- MgSn(AsO<sub>4</sub>)<sub>2</sub> (C2/m): HSE06 hybrid DFT calculated least direct gap 3.70 eV
- Ba<sub>3</sub>Sc<sub>4</sub>O<sub>9</sub> (R-3): HSE06 hybrid DFT calculated least direct gap 5.32 eV, calculated band gap with spin-orbit coupling 5.09 eV
- Bi<sub>2</sub>VO<sub>5</sub> (Ama2): HSE06 hybrid DFT calculated least direct gap 2.17 eV
- Rb<sub>3</sub>InS<sub>3</sub> (C2/m): HSE06 hybrid DFT calculated least direct gap 3.39 eV, calculated band gap with spin-orbit coupling 3.35 eV, density 3.21 g/cm³, energy above competing phases -39 meV/atom
- Cu<sub>2</sub>CdGeTe<sub>2</sub>Se<sub>2</sub> (C2): HSE06 hybrid DFT calculated least direct gap 0.77 eV
- CO2 (R-3c): r2SCAN meta-GGA calculated least direct gap 7.40 eV
- CuHgInTe3 (Cm): HSE06 hybrid DFT calculated least direct gap 0.53 eV, calculated band gap with spin-orbit coupling 0.31 eV
- SiO2 (I-42d): HSE06 hybrid DFT calculated least direct gap 7.71 eV; vs experiment: SiO2 (P42/mnm): optical gap = 8.75 eV (single crystal, 290 K, optical absorption threshold)
- InAsSe (Pnma): HSE06 hybrid DFT calculated least direct gap 1.21 eV, calculated band gap with spin-orbit coupling 1.17 eV
- CdAl4P4Se (R3m): HSE06 hybrid DFT calculated least direct gap 3.09 eV
- Ba2CaTeO6 (Fm-3m): HSEsol calculated least direct gap 5.55 eV, density 6.21 g/cm³, energy above competing phases -86 meV/atom; vs experiment: density = 6.04 g/cm³ (perovskite-type, X-ray density)
- ordered Mg<sub>0.5</sub>Zn<sub>0.5</sub>Te (Pmn2<sub>1</sub>): HSE06 hybrid DFT calculated least direct gap 2.70 eV, calculated band gap with spin-orbit coupling 2.42 eV
- CoMnO<sub>4</sub> (Pmc2<sub>1</sub>): r2SCAN+U+rVV10 calculated least direct gap 1.51 eV
- BiTaO4 (P-1): HSE06 hybrid DFT calculated least direct gap 4.17 eV, calculated band gap with spin-orbit coupling 3.78 eV; vs experiment: band gap = 2.77 eV (powder, UV-visible diffuse reflectance), band gap = 3.06 eV (powder, UV-vis diffuse reflectance)
- stannite Ag<sub>2</sub>CdGeSe<sub>4</sub> (I-42m): HSE06+D3 calculated least direct gap 0.96 eV, calculated band gap with spin-orbit coupling 0.87 eV, density 5.86 g/cm³, energy above competing phases 20 meV/atom
- ordered MgSe<sub>0.5</sub>S<sub>0.5</sub> (R-3m): HSE06 hybrid DFT calculated least direct gap 3.71 eV, calculated band gap with spin-orbit coupling 2.75 eV
- Dy<sub>3</sub>GaO<sub>6</sub> (Cmc2<sub>1</sub>): HSE06 hybrid DFT (remark: 4f levels left out) calculated least direct gap 5.50 eV
- Mg2SnGeN4 (Pmn21): HSE06 hybrid DFT calculated least direct gap 2.72 eV, calculated band gap with spin-orbit coupling 2.72 eV
- GeSi2Se6 (C2/c): r2SCAN+rVV10 calculated least direct gap 1.50 eV
- Nd<sub>2</sub>MnGaO<sub>6</sub> (P2<sub>1</sub>/c): HSE06 hybrid DFT (remark: 4f levels left out) calculated least direct gap 2.75 eV
- LuSc(BO<sub>3</sub>)<sub>2</sub> (R-3): HSE06 hybrid DFT calculated least direct gap 6.59 eV
- Sr<sub>8</sub>Ga<sub>16</sub>S<sub>31</sub> (P1): HSE06 hybrid DFT calculated least direct gap 2.80 eV
- Sr<sub>3</sub>Sn<sub>2</sub>O<sub>7</sub> (Cmcm): HSE06 hybrid DFT calculated least direct gap 4.21 eV
- AgGaSnSe<sub>4</sub> (I-4): HSE06 hybrid DFT calculated least direct gap 1.84 eV, calculated band gap with spin-orbit coupling 1.71 eV; vs experiment: AgGaSnSe4 (tetragonal): band gap = 1.7 eV
- scheelite-type GdAsO<sub>4</sub>: HSE06 hybrid DFT calculated least direct gap 6.09 eV
- La2CuInSe5 (Pnma): HSE06 hybrid DFT calculated least direct gap 1.43 eV, calculated band gap with spin-orbit coupling 1.35 eV, density 6.43 g/cm³, energy above competing phases 15 meV/atom
- NaNbS<sub>2</sub> (P6<sub>3</sub>/mmc): HSE06 hybrid DFT calculated least direct gap 1.77 eV, calculated band gap with spin-orbit coupling 1.12 eV
- bixbyite In2O3 (Ia-3): HSE06 hybrid DFT calculated least direct gap 2.65 eV; vs experiment: band gap = 2.8 eV (cubic, direct)
- Zn2In2S5 (R3m): HSE06 hybrid DFT calculated least direct gap 0.86 eV; vs experiment: band gap = 2.65 eV (IIIa, 77 K, direct, E perpendicular to c, reflection)
- A-type Dy<sub>2</sub>O<sub>3</sub>: HSE06 hybrid DFT (remark: 4f levels left out) calculated least direct gap 5.95 eV, calculated band gap with spin-orbit coupling 5.73 eV; vs experiment: Dy2O3 (Ia-3): band gap = 5.0 eV, band gap = 4.9 eV (optical edge)
- Ag2HgGeSe3S (Pmn21): HSE06 hybrid DFT calculated least direct gap 0.83 eV, calculated band gap with spin-orbit coupling 0.80 eV
- chalcopyrite AgGaSe<sub>2</sub> (I-42d): HSE06 hybrid DFT calculated least direct gap 1.44 eV, calculated band gap with spin-orbit coupling 1.38 eV; vs experiment: band gap = 1.8 eV (chalcopyrite, 298 K), band gap = 1.83 eV